Simulation summary

chalcopyrite CuInS2 (space group I-42d) was studied in DFT-r2SCAN, where its cell volume per atom equals 21.2 Å³/atom. When it is measured, the volume is 21.22 Å³/atom (diffraction).

hexagonal CuDyGe (space group P6_3mc) was studied in LAK, where its cell volume per atom equals 19.4 Å³/atom.

cubic niobium nitride (space group Fm-3m) was studied in revPBE+D3, where its cell volume per atom equals 10.4 Å³/atom. As measured, it has a volume of 10.57 Å³/atom (diffraction).

Within vdW-DF3-opt2, antifluorite Li2Te (space group Fm-3m) is found to have a cell volume per atom of 22.6 Å³/atom. Experiment gives Li2Te (Fm-3m) a volume of 22.93 Å³/atom (diffraction).

Within B3LYP, wurtzite-stannite copper cadmium germanium sulfide (space group Pmn2_1) is found to have a cell volume per atom of 21.2 Å³/atom. Measurements on it find a volume of 19.85 Å³/atom (diffraction).

Within HSEsol, gray selenium is found to have a cell volume per atom of 26.8 Å³/atom. In the lab, Se (P3221) shows a volume of 27.26 Å³/atom (diffraction).

Within vdW-DF-cx, orthorhombic cerium tritelluride (space group Cmcm) is found to have a cell volume per atom of 30.0 Å³/atom. As measured, CeTe3 (Ama2) has a volume of 31.13 Å³/atom (diffraction).

Within HSE06+D3, orthorhombic yttrium tritelluride (space group Cmcm) is found to have a cell volume per atom of 27.8 Å³/atom.

BaMnF4 (space group Cmc21) was studied in r2SCAN+U, at 300 K with vibrations, where its cell volume per atom equals 16.2 Å³/atom. As measured, it has a volume of 15.93 Å³/atom (245 K, diffraction).

Within DFT-r2SCAN, InBr (space group Cmcm) is found to have a cell volume per atom of 32.5 Å³/atom. In experiments on InBr (Cmcm), the volume is 32.67 Å³/atom (diffraction).

Within optB86b-vdW, zinc-blende aluminum arsenide is found to have a cell volume per atom of 23.1 Å³/atom. Measurements on it find a volume of 22.67 Å³/atom (diffraction).

Li3Al2 (space group R-3m) was studied in optB88-vdW, where its cell volume per atom equals 16.1 Å³/atom.

Within BLYP, beta-Ge3N4 (space group P63/m) is found to have a cell volume per atom of 13.1 Å³/atom.

Within rVV10, jadarite LiNaHSiB3O8 is found to have a cell volume per atom of 10.0 Å³/atom. As measured, LiNaHSiB3O8 (P21/c) has a volume of 9.90 Å³/atom (298 K, diffraction).

Within DFT-HSE06, La2MgTiO6 (space group P21/c) is found to have a cell volume per atom of 12.1 Å³/atom. Measurements on it find a volume of 12.10 Å³/atom (diffraction).

rhombohedral perovskite cesium germanium chloride was studied in AM05, where its cell volume per atom equals 33.2 Å³/atom.

γ-silver tungstate was studied in DFT-HSE06, where its cell volume per atom equals 15.0 Å³/atom.

Within RPBE, Cs2Ag2TiS4 (space group P42/mcm) is found to have a cell volume per atom of 31.4 Å³/atom. Experimentally, it has a volume of 27.35 Å³/atom (153 K, diffraction).

Ca5(PO4)3F (space group P63/m) was studied in r2SCAN0, where its cell volume per atom equals 12.3 Å³/atom. In the lab, it shows a volume of 12.52 Å³/atom (diffraction).

Within DFT-PBE, tetragonal MnNa2Ge2Se6 (space group I4/mcm) is found to have a cell volume per atom of 27.7 Å³/atom. In experiments on it, the volume is 26.19 Å³/atom (153 K, diffraction).

Within BLYP, AlTa4C3 MAX phase is found to have a cell volume per atom of 13.3 Å³/atom. Experiment gives it a volume of 12.64 Å³/atom (293 K, diffraction).

Within revPBE+D3, pyrite-type nickel diselenide (space group Pa-3) (remark: D3 may have made this false) is found to have a cell volume per atom of 16.4 Å³/atom. When it is measured, the volume is 17.67 Å³/atom (diffraction).

monoclinic chromium(II) fluoride (space group P2_1/c) was studied in revPBE, where its cell volume per atom equals 15.4 Å³/atom. Measurements on it find a volume of 12.96 Å³/atom (diffraction).

Within DFT (LDA), A15 IrV3 is found to have a cell volume per atom of 12.9 Å³/atom. In the lab, it shows a volume of 13.70 Å³/atom (diffraction).